Simulation summary

- InPd<sub>3</sub>Mg<sub>2</sub>Y<sub>3</sub> [Amm2]: DFT-r2SCAN shear modulus 24.8 GPa, Young's modulus 67.7 GPa, Poisson ratio 0.36, density 6.37 g/cm³, hydrostatic bulk modulus 81.6 GPa, universal anisotropy index 0.74
- AlPdNi<sub>4</sub>P [P4/mmm]: DFT-r2SCAN shear modulus 97.0 GPa, Young's modulus 251 GPa, Poisson ratio 0.29, density 7.97 g/cm³, hydrostatic bulk modulus 201 GPa, universal anisotropy index 0.20
- orthorhombic MnDyO<sub>3</sub>: r2SCAN+U shear modulus 79.6 GPa, Young's modulus 208 GPa, Poisson ratio 0.30, density 7.79 g/cm³, hydrostatic bulk modulus 175 GPa, universal anisotropy index 0.25; vs observed: bulk modulus 170 GPa (orthorhombic perovskite, 300 K, synchrotron powder XRD in diamond anvil cell)
- VMnBiO<sub>5</sub> [P-1]: r2SCAN+U shear modulus 30.1 GPa, Young's modulus 76.1 GPa, Poisson ratio 0.26, density 5.80 g/cm³, hydrostatic bulk modulus 50.6 GPa, universal anisotropy index 2.2
- IrLa<sub>3</sub>S<sub>2</sub> [I4/mmm]: r2SCAN+rVV10 shear modulus 37.2 GPa, Young's modulus 96.5 GPa, Poisson ratio 0.30, density 7.19 g/cm³, hydrostatic bulk modulus 78.5 GPa, universal anisotropy index 0.76
- Cs2UCl6 [P-3m1]: r2SCAN+U shear modulus 7.1 GPa, Young's modulus 18.3 GPa, Poisson ratio 0.28, density 3.95 g/cm³, hydrostatic bulk modulus 13.9 GPa, universal anisotropy index 0.22; vs observed: density 4.01 g/cm³
- AgCu<sub>8</sub>Sc<sub>3</sub> [P3m1]: DFT-r2SCAN shear modulus 47.0 GPa, Young's modulus 125 GPa, Poisson ratio 0.33, density 7.26 g/cm³, hydrostatic bulk modulus 123 GPa, universal anisotropy index 0.07
- Fe<sub>2</sub>Ba<sub>3</sub>O<sub>7</sub> [I4/mmm]: r2SCAN+U shear modulus 57.9 GPa, Young's modulus 149 GPa, Poisson ratio 0.28, density 6.31 g/cm³, hydrostatic bulk modulus 115 GPa, universal anisotropy index 0.33
- Pd3Ga [I4/mcm]: DFT-r2SCAN shear modulus 42.5 GPa, Young's modulus 118 GPa, Poisson ratio 0.38, density 11 g/cm³, hydrostatic bulk modulus 169 GPa, universal anisotropy index 1.2
- Y6PtP2S3 [C2/m]: DFT-r2SCAN shear modulus 51.3 GPa, Young's modulus 129 GPa, Poisson ratio 0.25, density 5.48 g/cm³, hydrostatic bulk modulus 87.3 GPa, universal anisotropy index 0.57
- Er(OH)2Cl [P21/m]: r2SCAN+rVV10 shear modulus 34.7 GPa, Young's modulus 88.1 GPa, Poisson ratio 0.27, density 5.78 g/cm³, hydrostatic bulk modulus 57.9 GPa, universal anisotropy index 2.4
- Co<sub>2</sub>SrSi [R-3m]: DFT-r2SCAN shear modulus 37.2 GPa, Young's modulus 97.4 GPa, Poisson ratio 0.31, density 5.00 g/cm³, hydrostatic bulk modulus 80.2 GPa, universal anisotropy index 6.8